{"formula": "HgZnS2", "sg": "P3m1", "xc": "PET-OMat-S (machine-learned potential)", "elastic tensor component C44 [GPa]": 22.30}
{"formula": "BPS4", "sg": "I-4", "xc": "MACE-MPA-0 (machine-learned potential)", "elastic tensor component C44 [GPa]": 28.87, "Γ-point frequency of the computational cell's topmost phonon branch [1/cm]": 579.4, "Hill-averaged Poisson ratio": 0.243, "longitudinal acoustic velocity (polycrystalline average) [km/s]": 5.154, "v_t (polycrystal) [km/s]": 3.004, "θ_D from the mean sound velocity [K]": 368.6}
{"formula": "Ru₂SiZn", "sg": "P4/mmm", "xc": "PET-OMAD-S (machine-learned potential)", "elastic tensor component C44 [GPa]": 113.0, "Hill-averaged Poisson ratio": 0.304, "longitudinal acoustic velocity (polycrystalline average) [km/s]": 5.920, "v_t (polycrystal) [km/s]": 3.142, "θ_D from the mean sound velocity [K]": 448.1}
{"formula": "Mg2GeO4", "sg": "I-42d", "xc": "PBEsol", "elastic tensor component C44 [GPa]": 59.86, "Hill-averaged Poisson ratio": 0.294}
{"formula": "Hf3Zr2C5", "sg": "R-3m", "xc": "PET-MAD-S 1.6 (machine-learned potential)", "elastic tensor component C44 [GPa]": 179.1, "Hill-averaged Poisson ratio": 0.190}
{"formula": "ordered GeTe₀.₂₅Se₀.₇₅", "sg": "R3m", "xc": "LDA", "elastic tensor component C44 [GPa]": 41.68, "Γ-point frequency of the computational cell's topmost phonon branch [1/cm]": 153.5, "mixing enthalpy with respect to R3m GeTe and R3m GeSe [meV per atom]": 24.18, "Hill-averaged Poisson ratio": 0.228, "longitudinal acoustic velocity (polycrystalline average) [km/s]": 3.959, "v_t (polycrystal) [km/s]": 2.352}
{"formula": "HgPd₂Te₃", "sg": "P3̄m1", "xc": "PET-OMat-S (machine-learned potential)", "elastic tensor component C44 [GPa]": 16.27, "Γ-point frequency of the computational cell's topmost phonon branch [1/cm]": 197.6, "Hill-averaged Poisson ratio": 0.347, "longitudinal acoustic velocity (polycrystalline average) [km/s]": 2.818, "v_t (polycrystal) [km/s]": 1.363, "θ_D from the mean sound velocity [K]": 154.8}
{"formula": "C₅Ge₄Pb", "sg": "R3m", "xc": "PET-OMat-S (machine-learned potential)", "elastic tensor component C44 [GPa]": 102.1, "Γ-point frequency of the computational cell's topmost phonon branch [1/cm]": 758.0}
{"formula": "potassium yttrium tetrafluoride", "sg": "R3̄m", "xc": "SevenNet-l3i5 (machine-learned potential)", "elastic tensor component C44 [GPa]": 25.18, "Hill-averaged Poisson ratio": 0.267, "longitudinal acoustic velocity (polycrystalline average) [km/s]": 4.983, "v_t (polycrystal) [km/s]": 2.809, "θ_D from the mean sound velocity [K]": 365.0}
{"formula": "Te₈TiW", "sg": "P422", "xc": "PET-MAD-S 1.6 (machine-learned potential)", "elastic tensor component C44 [GPa]": 6.97, "Hill-averaged Poisson ratio": 0.250, "longitudinal acoustic velocity (polycrystalline average) [km/s]": 2.684, "v_t (polycrystal) [km/s]": 1.551, "θ_D from the mean sound velocity [K]": 165.1}
{"formula": "Cu₂IN₂Sc", "sg": "P6̄m2", "xc": "PET-MAD-S 1.6 (machine-learned potential)", "elastic tensor component C44 [GPa]": 26.65, "Hill-averaged Poisson ratio": 0.358, "longitudinal acoustic velocity (polycrystalline average) [km/s]": 5.041, "v_t (polycrystal) [km/s]": 2.370, "θ_D from the mean sound velocity [K]": 326.3}
{"formula": "cobalt metal", "sg": "Fm3̄m", "xc": "PBE", "elastic tensor component C44 [GPa]": 150.3, "maximum atom-resolved spin moment [μ_B]": 1.707, "Hill-averaged Poisson ratio": 0.294, "longitudinal acoustic velocity (polycrystalline average) [km/s]": 6.333, "v_t (polycrystal) [km/s]": 3.422, "θ_D from the mean sound velocity [K]": 512.9, "measured": "C44 = 92 GPa (298 K), Poisson's ratio = 0.337 (β (fcc), 298 K), Debye temperature = 410 K (cubic); Co (P63/mmc): longitudinal speed of sound = 5.73 km/s (polycrystal), transverse speed of sound = 3.049 km/s (298 K); Co (cubic close-packed (fcc), nanocrystalline, Fm-3m): ordered moment = 1.8 μB (film, 21.6 nm, for Co, 300 K, SQUID magnetometry)"}